formula & symmetry & case & functional & volume [Å³ per atom] & expt. \\
\hline
L10 AuCu & P4/mmm & - & MACE-MPA-0 (machine-learned potential) & 15.1 & volume = 14.39 Å³/atom (diffraction) \\
B2 IrAl & Pm-3m, no. 221 & - & PBEsol & 13.4 & - \\
MgZnO2 & P3m1, no. 156 & -1% isotropic strain within the (0001) plane & PBE & 12.2 & - \\
YCuOS & Pmm2 & at 15 GPa & AM05+U & 14.7 & - \\
diamond-cubic Ge & Fd-3m & - & PET-MAD-S 1.6 (machine-learned potential) & 23.0 & volume = 22.63 Å³/atom (298 K, diffraction) \\
La4N2Se3 & Pnnm, no. 58 & - & PBE & 26.3 & - \\
CsCl-type GdCd & Pm-3m & - & SevenNet-l3i5 (machine-learned potential) & 27.3 & - \\
B1 scandium monoselenide & - & uniaxial strain ε = +2.4% along [111] & MACE-MPA-0 (machine-learned potential) & 20.5 & unstrained ScSe (Fm-3m): volume = 20.09 Å³/atom (diffraction) \\
FeTl2F8 & P21/c & - & PBE+U & 15.3 & - \\
HfNiSi2 & Pmn2_1, no. 31 & +0.5% isotropic strain within the (001) plane & CHGNet 0.3.0 (machine-learned potential) & 14.4 & - \\
Zr6NbN7 & R-3m & -0.5% biaxial strain in the (0001) plane & MACE-MPA-0 (machine-learned potential) & 12.0 & - \\
NdFeNi4 & P-6m2, no. 187 & uniaxial strain ε = -2.4% along [0001] & MACE-MPA-0 (machine-learned potential) & 14.4 & - \\
Al8C3Sn3 & C2/m, no. 12 & at a pressure of 7.5 GPa & PBE & 16.5 & - \\
MnAuNiIn & P4/nmm, no. 129 & - & PBEsol & 15.5 & - \\
CdSnS2 & R3m, no. 160 & - & LDA & 25.3 & - \\
Ta3WMo2 & Amm2 & -0.75% uniaxial strain along [010] & PBEsol & 16.4 & - \\
SnGe3S2Se2 & Pm & -0.8% biaxial strain in the (001) plane & rev-vdW-DF2 & 23.1 & - \\
HfMoN2 & P-6m2, no. 187 & - & r2SCAN+D3(BJ)+SOC & 10.7 & - \\
K2As2SnS6 & P-3, no. 147 & - & PBEsol & 25.3 & volume = 25.59 Å³/atom (293 K, diffraction) \\
LaAlGe & I41md & -0.75% uniaxial strain along [110] & PET-OMat-S (machine-learned potential) & 23.5 & unstrained LaAlGe (I41md): volume = 23.23 Å³/atom (diffraction) \\
Li4Ag2ZnSn & R3m, no. 160 & - & PBEsol & 16.0 & - \\
Ni9Al3C & P4/mmm & - & PBE & 11.1 & - \\
Al (aluminium) & Fm-3m, no. 225 & - & LDA & 15.6 & volume = 16.41 Å³/atom (diffraction) \\
In3GaS4 & I422, no. 97 & - & PBEsol & 23.0 & - \\
InGaAlN3 & Cm, no. 8 & uniaxial strain ε = +2.4% along [100] & PET-MAD-S 1.6 (machine-learned potential) & 12.4 & - \\
Bi2VAsO8 & I-4, no. 82 & -0.8% isotropic strain within the (110) plane & PBE & 13.0 & - \\
AlBN2 & Pmma, no. 51 & - & rev-vdW-DF2 & 11.7 & - \\
AuPb4 & Ccce, no. 68 & starting from the Ccca structure & PBEsol & 28.2 & - \\
BaCaMoWO8 & I-4, no. 82 & - & PBEsol & 14.7 & - \\
rutile titanium(IV) oxide & - & - & GFN1-xTB (tight binding) & 9.3 & volume = 10.38 Å³/atom (diffraction) \\
GaAlP2 & Ima2, no. 46 & - & PET-MAD-S 1.6 (machine-learned potential) & 20.4 & - \\
CaCoCl5 & C2/c & - & PET-OMat-S (machine-learned potential) & 23.8 & - \\